{"compound": "ZrWC2", "space_group": "P-6m2, #187", "system": "(11-20) surface, 6.2 Å thick film", "method": "DFT (PBEsol)", "surface energy σ [J/m^2]": 3.51}
{"compound": "Th2FeReB8", "space_group": "Amm2, #38", "method": "SCAN", "remark": "doubtful: it includes the strain energy of another functional's geometry", "ΔHf [eV atom⁻¹]": -0.54}
{"compound": "Si", "space_group": "Ia-3", "system": "Al substituting for Si, 1 in 32", "method": "DFT (PBE)", "substitutional energy [eV]": 0.43}
{"compound": "Bi2O2Se", "space_group": "I4/mmm, #139", "system": "(101) surface, 3.7 Å thick film", "lab value": "Bi2O2Se (I4/mmm): ionisation energy = 5.1 eV (n-type, valence band level)", "method": "DFT (PBEsol)", "E_vac − E_VBM [eV]": 5.16}
{"compound": "Al2PAs", "space_group": "P3m1", "system": "neutral As vacancy (site 3 of 3), 48-atom cell", "method": "DFT-LDA", "remark": "doubtful: the moment doesn't fit the electron count, so bands are partly filled on this k-mesh", "calculated largest spacing between adjacent energy levels near the Fermi level [eV]": 0.294, "calculated HOMO-LUMO energy gap ΔEHL [eV]": 0.000}
{"compound": "NiMn", "space_group": "R-3m, #166", "system": "(10-10) surface, 7.7 Å thick film", "method": "DFT (PBEsol)", "remark": "doubtful", "⟨dNN⟩ [Å]": 2.342, "slab thickness between the outermost nuclei [Å]": 6.837, "min. internuclear distance [Å]": 2.248}
{"compound": "IrCoNiCu", "space_group": "Pmm2", "system": "(110) surface, 8.5 Å film", "method": "DFT (PBE)", "remark": "doubtful", "magnetic moment per atom [μB per atom]": 0.74}
{"compound": "Bi2Sb2SeTe5", "space_group": "Cm, #8", "system": "2D form, 1-layer slab", "method": "DFT-LDA", "ΔHf [eV atom⁻¹]": -0.13}
{"compound": "moncheite (PtTe2)", "system": "Sb atom occupying a Te lattice site, 5.56% Sb substitution", "method": "optB88-vdW", "electronic density of states near the Fermi level (within about 0.4 eV) [states/eV per atom]": 0.360}
{"compound": "Mg2Cd2ZnTe5", "space_group": "Cm, #8", "system": "neutral Cd vacancy defect (site 1 of 2), 30 atoms per supercell", "method": "r2SCAN meta-GGA", "mean outward displacement of first-shell atoms from the defect site [Å]": -0.177, "largest displacement of a host atom [Å]": 0.282}
{"compound": "SnGe4Si", "space_group": "P3m1, #156", "system": "(11-20) surface, 4.1 Å thick hydrogen-passivated film", "method": "DFT-LDA", "electron affinity [eV]": 3.27}
{"compound": "BiSbTe3", "space_group": "P2/m", "system": "sheet, 2 layers", "method": "HSE06@PBE", "calculated band gap [eV]": 0.69}
{"compound": "TaNbAsP", "space_group": "Imm2, #44", "system": "(010) surface, 6.8 Å thick film", "method": "DFT (PBE)", "calculated band gap [eV]": 0.00}
{"compound": "MgZn4Se3Te2", "space_group": "Cm, #8", "system": "neutral antisite Zn on the Te sublattice (next to 4 Zn), 30 atoms per supercell", "method": "HSE06@PBE", "calculated largest spacing between adjacent energy levels near the Fermi level [eV]": 1.136, "calculated HOMO-LUMO energy gap ΔEHL [eV]": 1.136}
{"compound": "Zn2SnGeO6", "space_group": "R3, #146", "method": "SevenNet-0 (machine-learned potential)", "volume per atom [Å³/atom]": 11.1}
{"compound": "ScInAlGaO6", "space_group": "R3, #146", "method": "DFT-LDA", "remark": "doubtful: it includes the strain energy of another functional's geometry", "ΔHf [eV atom⁻¹]": -2.80}
{"compound": "MgPtO2", "space_group": "R-3m, #166", "system": "(11-20) surface, 8.9 Å thick film", "method": "WC", "WF [eV]": 4.32}
{"compound": "Cd3SSeTe", "space_group": "P3m1, #156", "system": "neutral Se vacancy defect, -1.5% biaxial strain in the (0001) plane of the ordered structure, 24-atom supercell, referenced to the pure elements", "method": "PET-OMat-S+D3(BJ) (machine-learned potential)", "formation enthalpy [eV]": 2.53}
{"compound": "Au3CuSn4", "space_group": "C2/m, #12", "system": "(100) surface, 11.0 Å thick film", "method": "PET-OMAD-S (machine-learned potential)", "surface energy σ [J/m^2]": 0.95}
{"compound": "Li2NbBiO6", "space_group": "R-3", "method": "r2SCAN meta-GGA", "ΔHf [eV atom⁻¹]": -2.04}
{"compound": "L10 NiFe", "space_group": "P4/mmm, #123", "system": "(110) surface, 8.7 Å thick film", "method": "r2SCAN meta-GGA", "electronic density of states near the Fermi level (within about 0.2 eV) [states/eV per atom]": 0.738, "DOS spin polarization near EF [%]": -60.88, "maximum atom-resolved spin moment [μ_B]": 3.121}
{"compound": "B2 CoFe", "space_group": "Pm-3m", "system": "(110) surface, 8.0 Å film", "method": "PET-OMat-S (machine-learned potential)", "surface energy σ [J/m^2]": 2.31}
{"compound": "TaNb2V3N6", "space_group": "P-6, #174", "method": "PET-OMat-S (machine-learned potential)", "volume per atom [Å³/atom]": 10.7}
{"compound": "hexagonal close-packed Re", "system": "(10-11) surface, 10.5 Å thick film", "method": "PW91", "surface energy σ [J/m^2]": 3.23}
{"compound": "bct Sn", "space_group": "I4/mmm, #139", "system": "(100) surface, 10.9 Å thick film", "method": "DFT (PBE)", "remark": "doubtful", "electronic density of states near the Fermi level (within about 0.2 eV) [states/eV per atom]": 0.508}
{"compound": "Mo2Co2Ni", "space_group": "I4/mmm, #139", "system": "Zn atom occupying a Co lattice site, substituted fraction x = 1/10", "method": "DFT (PBEsol)", "electronic density of states near the Fermi level (within about 0.4 eV) [states/eV per atom]": 1.143, "DOS spin polarization near EF [%]": -40.05, "cell spin magnetic moment [μ_B]": 10.79, "maximum atom-resolved spin moment [μ_B]": 1.044}
{"compound": "InGaSe2", "system": "neutral In vacancy defect in a sheet, 32 atoms per supercell", "method": "TPSS", "remark": "doubtful", "WF [eV]": 5.92}
{"compound": "Al3NPAs", "space_group": "Imm2", "system": "Sn substituting for Al (site 1 of 3), 1 in 15", "method": "TPSS", "remark": "doubtful: it includes the strain energy of another functional's geometry", "substitutional energy [eV]": 1.86}
{"compound": "Ta2C", "space_group": "Fd-3m", "lab value": "Ta2C (P-3m1): volume = 13.77 Å³/atom (293 K, diffraction)", "method": "r2SCAN meta-GGA", "volume per atom [Å³/atom]": 13.9}
{"compound": "Ga2ScAl3B2N8", "space_group": "Cm", "method": "MACE-MPA-0 (machine-learned potential)", "remark": "doubtful: the cell and its end members may not have kept one structure", "ΔE_mix vs. Aem2 GaAl2BN4 and Aem2 GaSc2BN4 [meV atom⁻¹]": 48.52}
{"compound": "Si2Se3S", "space_group": "C2, #5", "method": "PBE+D3", "remark": "doubtful: it includes the strain energy of another functional's geometry", "ΔE_mix vs. I-42d SiS2 and I-42d SiSe2 [meV atom⁻¹]": 5.718}
{"compound": "NbReSi", "space_group": "P31m, #157", "system": "As atom occupying a Si lattice site (6-fold site), substituted fraction x = 1/9", "method": "DFT (PBEsol)", "electronic density of states near the Fermi level (within about 0.4 eV) [states/eV per atom]": 0.497}